Ni$_{2}$RbF$_{6}$ (space group Fd$\bar{3}$m) / r2SCAN / average volume per atom: 14 Å³ per atom
Cu$_{3}$Ni$_{5}$Mn$_{2}$Gd$_{2}$ (space group P2/m) / PBEsol / minimum eigenvalue of the electron-phonon resistivity tensor ρ$_{e}$-ph at room temperature: 16.27 μΩ-cm / mean spin polarization of the phonon-limited electrical conductivity: -54 % / magnitude of the average transport spin polarization (electron–phonon scattering only): 54 % / maximum spin polarization of the phonon-limited current over all directions: 60 %
K$_{3}$TeSeSCl (space group Pm) / DD-RSH-CAM with spin-orbit coupling / calculated energy by which the lowest direct gap exceeds the band gap with the DD-RSH-CAM functional: 0.23 eV
HgMg$_{2}$As$_{2}$ (space group I4$_{1}$/acd) / r2SCAN / mass density: 5.37 g/cc / decomposition energy ΔE$_{d}$ (compound minus competing phases): 104 meV/atom / atomisation energy per atom: 2.36 eV atom⁻¹
NbNiSbO$_{6}$ (space group P$\bar{4}$2$_{1}$m) / HSE06, on the structure from r²SCAN+U / ion-clamped dielectric constant: 4.75
ordered Ba$_{0.5}$Ca$_{0.5}$Ag$_{2}$ (space group P6/mmm), spin-orbit: if heavy / isotropic Eliashberg theory in r²SCAN / superconducting critical temperature T$_{c}$ from the isotropic Eliashberg equations: 0.0 K
BaCu2O4 (space group Fmmm), (012) surface / r²SCAN+rVV10 / ionization potential (IP): 5.3 eV
GaFe$_{2}$ (space group Cmmm) / r2SCAN / heat of formation: -0.1 eV atom⁻¹
InO (space group I4/mmm) / r²SCANh / magnetic moment per atom: 0.0 μ_B/atom
calcite lutetium orthoborate (space group R$\bar{3}$c) / r²SCAN, from the elastic constants / polycrystalline longitudinal sound velocity: 6.07 km s⁻¹ / polycrystalline transverse sound velocity: 3.19 km s⁻¹ / elastic Debye temperature: 465 K
ordered In$_{1.5}$Ga$_{0.5}$O$_{3}$ (space group Ia$\bar{3}$) / HSE06 / magnetic moment per atom: 0.0 μ_B/atom
AlGe$_{2}$P (space group R3m), temperature: 300, grain: 20 / Boltzmann equation in PET-MAD, on a structure that the potential relaxed and DFT didn't / κ$_{l}$,avg (grain size 20 nm, 300 K, MLIP-BTE): 7.75 W/m·K
delafossite RhCuO$_{2}$ (space group R$\bar{3}$m), temperature: 300 / HSE06 / HSE06 κ$_{ph}$(300 K) along the crystallographic c axis from the Peierls–Boltzmann equation: 101.16 W/m·K
Cd$_{3}$NdP$_{3}$ (space group P6$_{3}$/mmc) / r2SCAN (remark: 4f moments left out) / magnetic moment per atom: 0.0 μ_B/atom
1T-rhodium ditelluride / optB86b-vdW / mass density: 8.22 g/cc / decomposition energy ΔE$_{d}$ (compound minus competing phases): 27 meV/atom / N(E$_{F}$): 0.56 per eV per atom [observed: density = 8.26 g/cm³ (X-ray density)]
PtCuO$_{2}$ (space group Pmna), temperature: 300 / Boltzmann equation in r²SCAN+U (remark: without scattering by spins) / isotropically averaged lattice contribution to the thermal conductivity at room temperature (DFT+U, r2SCAN functional): 51.3 W/m·K / lattice thermal conductivity along the least conductive direction at room temperature (BTE, r2SCAN+U): 41.65 W/m·K / lattice thermal conductivity anisotropy κ$_{max}$/κ$_{min}$ at room temperature (r2SCAN+U, BTE): 1.36
TiSi$_{31}$C$_{32}$ (space group P$\bar{4}$3m) / HSE06 / mass density: 3.26 g/cc / decomposition energy ΔE$_{d}$ (compound minus competing phases): 40 meV/atom
FeSb2 (space group Pnnm), (110) surface, no spin / PBEsol / vacuum work function: 4.2 eV
VCdCa$_{2}$O$_{4}$ (space group P4/mmm), temperature: 300 / Boltzmann equation in PET-OMat, on a structure that the potential relaxed and DFT didn't / average κ$_{L}$ at room temperature (MLIP, BTE): 8.92 W/m·K / phonon thermal conductivity in the direction of highest conductivity at room temperature from Boltzmann transport calculations with an ML potential: 9.11 W/m·K / lattice thermal conductivity along the least conductive direction at room temperature (BTE, machine-learned potential): 8.82 W/m·K / ratio of maximum to minimum directional lattice thermal conductivity at room temperature from the Boltzmann transport equation with a machine learning interatomic potential: 1.03 / MLIP-BTE average κ$_{lat}$ at room temperature with no isotope scattering: 9.00 W/m·K / mean relative phonon linewidth at room temperature (BTE, machine-learning potential): 5.36 %
WV$_{2}$SnSrO$_{11}$ (space group Cc) / r2SCAN / calculated minimum direct band gap: 3.54 eV
HgZnGa4O8 (space group F-43m), temperature: 300, bands: hse06, carriers: electrons, doping: 19 / strained cells' levels (r²SCAN, without spin-orbit coupling) / electron deformation potential: 6.4 eV
Nb$_{13}$LiO$_{33}$ (space group C2/m) / r2SCAN / mean screening shift of the O 1s core level: 1.21 eV
gallium orthotantalate (space group Cmmm) / HSE06 / calculated energy gap: 3.6 eV [observed: GaTaO4 (P2/c): band gap = 4.61 eV (powder, diffuse reflectance)]
Al$_{20}$Si$_{4}$P$_{15}$ (space group Pmma) / r2SCAN / magnetic moment per atom: 0.0 μ_B/atom